Calculated properties

DFT (r2SCAN) gives Mo2Ni3P (P63/mmc) (-2.25% biaxial strain in the (10-10) plane) a calculated band gap Eg of 0.00 eV.
In experiments on unstrained Bi2Te3 (R-3m), the volume is 33.87 Å³/atom (diffraction). PBE+D3 gives Bi2Te3 (#166) (+1% (0001) biaxial strain) a mean atomic volume of 35.2 Å^3/atom.
DFT (PBEsol) predicts that Ga2Al4AsPSb4 (#156) (remark: doubtful: the gap is so narrow that the bands may be crossed or inverted) has a calculated band gap Eg of 0.04 eV.
Experiment gives LaLuO3 (perovskite, Pnma) an optical gap of 5.6 eV. DFT (PBE) predicts that LaLuO3 (#156) has a calculated min. direct gap of 4.303 eV.
PET-OMAD-S (machine-learned potential) predicts that ordered GaAs0.4Sb0.6 (#160) (-3% axial strain in the [0001] direction) has an energy difference ΔE with respect to the unstrained lattice of 6.948 meV/atom and a stress along the uniaxial loading direction (positive for tension) of -2.828 GPa.
WC+SOC predicts that hcp Ag (P63/mmc) has a DOS within ~0.2 eV of EF of 0.289 states/eV per atom and a ⟨vF⟩ of 12.96 10⁵ m/s.
HSE06@PBE gives GaAl2AsSb2 (#44) (at 4.5 gigapascals) a calculated min. direct gap of 1.457 eV.
DFT (PBEsol) gives ZrWN2 (#187) (under uniaxial strain of +3% in the [0001] direction, other dimensions fixed) a calculated band gap Eg of 0.00 eV.
DFT (PBE) predicts that ScNbO4 (#115) (at 6 gigapascals) has a lattice parameter a of 3.488 angstrom, a cell parameter along the c axis of 5.168 angstrom, a density of 5.330 g/cm3, an avg. NN distance rNN of 2.009 angstrom, a minimum first-shell distance around Nb of 1.972 angstrom and a longest Nb bond length in the first coordination shell of 1.972 angstrom.
PBE+D3 predicts that CdHgAsF (#187) has a DOS within ~0.2 eV of EF of 0.158 states/eV per atom and a ⟨vF⟩ of 5.973 10⁵ m/s.
DFT (r2SCAN) predicts that ordered Cd0.5Zn0.5S (#187) (remark: doubtful: it includes the strain energy of another functional's geometry) has a heat of formation of -0.54 eV atom⁻¹.
SevenNet-0+D3(BJ) (machine-learned potential) predicts that MgSnO2 (#99) has a heat of formation of -1.81 eV atom⁻¹.
DFT (PBE) gives MgAg2In (#225) (-1.5% axial strain in the [111] direction) an energy difference ΔE with respect to the unstrained lattice of 1.752 meV/atom and a stress along the uniaxial loading direction (positive for tension) of -1.937 GPa.
DFT (LDA) predicts that ZrSn2GeSi2N8 (Pm) (-4.5% uniaxial strain along [001], other dimensions held) has a calculated band gap Eg of 1.62 eV.
SevenNet-l3i5 (machine-learned potential) gives InGaPSb (#160) a mean atomic volume of 28.2 Å^3/atom.
rSCAN gives ScGaAlN3 (#44) (+2% (001) biaxial strain) a calculated band gap Eg of 2.23 eV.
PET-MAD-S 1.6 (machine-learned potential) gives LiCu3Si2 (#164) a lowest zone-center optical phonon frequency (negative if imaginary) of 65.48 cm-1.
DFT (PBEsol) gives HfSnO4 (#65) (+2% axial strain in the [010] direction) an electron effective mass m* of 0.33 m_e.
SevenNet-0 (machine-learned potential) predicts that BaTiTe2H2 (#25) (+0.75% (100) biaxial strain) (remark: without LO-TO splitting) has a highest Γ-point phonon frequency of 1806 cm-1.
DFT (PBE) predicts that ScSe (#225) (in the unit cell of ScS) has an avg. NN distance rNN of 2.611 angstrom and a mean distance between the selenium site and the 6 closest atoms of 2.611 angstrom.
revPBE predicts that Ti2CN (#123) (+1.6% axial strain in the [100] direction) has a mean atomic volume of 10.1 Å^3/atom.
DFT (PBEsol) gives Cd3Y2In3 (#187) a heat of formation of -0.11 eV atom⁻¹.
PET-OMAD-S (machine-learned potential) gives AgCuAl4 (#123) a GH of 34.02 GPa, a Young's modulus (Voigt–Reuss–Hill average) of 89.98 GPa, an elastic stiffness c11 of 163.3 GPa, an elastic stiffness c12 of 24.75 GPa, an elastic stiffness c13 of 70.71 GPa and an elastic stiffness c33 of 103.0 GPa.
DFT (PBEsol) gives Ga3As2Sb (#156) a heat of formation of -0.22 eV atom⁻¹.